First-principles data

Crystal  Symmetry  System  Functional  Remark  Result  measured
GeSi<sub>2</sub>N<sub>4</sub>  Pm  -  r²SCAN+D3(BJ)  -  calculated largest spacing between adjacent energy levels near the Fermi level 4.267 eV; calculated electronic gap between occupied and empty levels 4.267 eV  -
β-gallium monosulfide  -  neutral Ga vacancy defect (VGa), 32-atom cell  PBE+D3(BJ)  -  calculated largest spacing between adjacent energy levels near the Fermi level 0.848 eV; calculated electronic gap between occupied and empty levels 0.000 eV  undoped GaS (P63/mmc): band gap = 2.5 eV
trigonal lithium metaniobate  -  neutral Li vacancy defect (VLi), 40-atom cell  HSE06  -  calculated largest spacing between adjacent energy levels near the Fermi level 4.131 eV; calculated electronic gap between occupied and empty levels 0.254 eV; net μ<sub>spin</sub> per cell 1 μB; maximum spin magnetic moment on a single atom 0.203 μB  undoped LiNbO3 (trigonal, R3c): band gap = 4.0 eV
C3Si  P3m1  As substituting for Si, 1 in 9  LDA  -  calculated largest spacing between adjacent energy levels near the Fermi level 1.085 eV; calculated electronic gap between occupied and empty levels 0.000 eV  -
Zn2SSe  P3m1  under +3% of biaxial strain in the (0001) plane  B3LYP  -  calculated largest spacing between adjacent energy levels near the Fermi level 3.084 eV; calculated electronic gap between occupied and empty levels 3.084 eV  -
GeSi<sub>2</sub>O<sub>6</sub>  C2  -  PBE0  -  calculated largest spacing between adjacent energy levels near the Fermi level 7.235 eV; calculated electronic gap between occupied and empty levels 7.235 eV  -
O1-nickel(IV) oxide  -  Co atom occupying a Ni lattice site (CoNi), under -0.5% of biaxial strain in the (0001) plane, 1 in 9  LDA+U  doubtful: it relaxed to a cell whose proportions differ from the given one's by over 8%  calculated largest spacing between adjacent energy levels near the Fermi level 0.678 eV; calculated electronic gap between occupied and empty levels 0.678 eV  -
ordered Ge<sub>1.5</sub>Si<sub>1.5</sub>N<sub>4</sub>  P-6  Sb atom occupying a Ge lattice site (SbGe), 1 in 6  HSE06  -  calculated largest spacing between adjacent energy levels near the Fermi level 2.959 eV; calculated electronic gap between occupied and empty levels 0.000 eV  -
ordered Si<sub>2.5</sub>Ge<sub>0.5</sub>N<sub>4</sub>  Pm  -  PBE0@PBE  -  calculated largest spacing between adjacent energy levels near the Fermi level 6.238 eV; calculated electronic gap between occupied and empty levels 6.238 eV  -
wurtzite lithium bromide  -  Cu atom occupying a Li lattice site (CuLi), 1 in 18  HSEsol  -  calculated largest spacing between adjacent energy levels near the Fermi level 4.588 eV; calculated electronic gap between occupied and empty levels 4.588 eV  undoped LiBr (NaCl structure, Fm-3m): band gap = 7.95 eV
niobium oxide trichloride  P-42<sub>1</sub>m  -  HSE06  -  calculated largest spacing between adjacent energy levels near the Fermi level 4.068 eV; calculated electronic gap between occupied and empty levels 4.068 eV  -
ordered Mg<sub>0.25</sub>Zn<sub>0.75</sub>O  I222  N atom occupying an O lattice site (NO), under -1.5% of biaxial strain in the (100) plane, 1 in 16  HSEsol  doubtful  calculated largest spacing between adjacent energy levels near the Fermi level 1.428 eV  Mg0.25Zn0.75O (alloy, wurtzite, P63mc): band gap = 3.8 eV (film, 300 K, optical absorption)
SbI<sub>3</sub>Cl<sub>8</sub>  P-1  -  HSE06@PBE  -  calculated largest spacing between adjacent energy levels near the Fermi level 2.066 eV; calculated electronic gap between occupied and empty levels 2.066 eV  -
ordered InTe<sub>0.25</sub>Se<sub>0.5</sub>S<sub>0.25</sub>  R3m  neutral Te vacancy defect (VTe), 32-atom cell  HSE06@PBE  -  calculated largest spacing between adjacent energy levels near the Fermi level 0.682 eV; calculated electronic gap between occupied and empty levels 0.682 eV  -
Bi<sub>3</sub>InS<sub>3</sub>Se<sub>3</sub>  Cm  P atom occupying a Se lattice site (PSe) (next to 6 Bi), 1 in 9  HSE06  -  calculated largest spacing between adjacent energy levels near the Fermi level 1.056 eV; calculated electronic gap between occupied and empty levels 0.000 eV  -
H<sub>2</sub>CdO<sub>2</sub>  P-3m1  P atom occupying an O lattice site (PO), under -1.6% of biaxial strain in the (0001) plane (on the ordered crystal's own axes), 1 in 12  B3LYP  doubtful  calculated largest spacing between adjacent energy levels near the Fermi level 1.226 eV  H2CdO2 (P-3m1): band gap = 4.45 eV (nanostructure, 40 nm, optical absorption)